Simulation summary

## indium aluminum arsenide (InAlAs2) [No. 1], titanium substituting for indium (TiIn) (site 2 of 3), 1 in 6
HSE06 results
net spin magnetization integrated over the cell: 1 μ_B
maximum atom-resolved spin moment: 0.878 μ_B

## Al2GaInSc2N6 [No. 38]
PBE results
electron effective mass m*: 0.31 m_e

## Cd2HgSe2S [P3m1]
Stillinger-Weber (force field) results
K_0: 55 GPa

## In2SeS [P-6m2], Sb substituting for Se, 12.5% Sb
PBE+D3(BJ) results
lattice parameter along the a axis: 3.944 Å
atomic volume change ΔΩ/Ω_0: 1.351 %

## La4O2Se3S [No. 26]
SevenNet-l3i5 (machine-learned potential) results
E_form: -2.6 eV/atom

## intermetallic ZnAgZr4 [No. 65]
PBE+D2 results
density of states within about 0.4 eV of the Fermi energy: 0.915 states/eV per atom

## B2 AlCo [No. 221], (110)-oriented surface, 12.0 Å film
PBE results
remark: doubtful: it includes the strain energy of another functional's geometry
specific surface energy: 2.1 J/m²

## SnGeSTe [No. 160]
PBE results
computed largest gap near E_F: 0.476 eV
computed occupied-unoccupied gap: 0.476 eV

## gray As [R-3m]
PBE results
lattice parameter along the a axis: 3.810 Å
cell parameter along the c axis: 10.79 Å
expt.: a = 3.76, c = 10.555 Å (powder, 298 K)

## zirconium tin sulfide (ZrSn2S6), freestanding sheet
PBEsol results
computed bandgap energy: 0.9 eV

## yttrium copper cobalt phosphide (YCuCoP2) [No. 119]
PBEsol results
density of states within about 0.2 eV of the Fermi energy: 0.349 states/eV per atom

## Ge5Si [No. 44], (100)-oriented surface, 6.1 Å film, hydrogen-capped
PBE0@PBE results
ionisation energy: 5.4 eV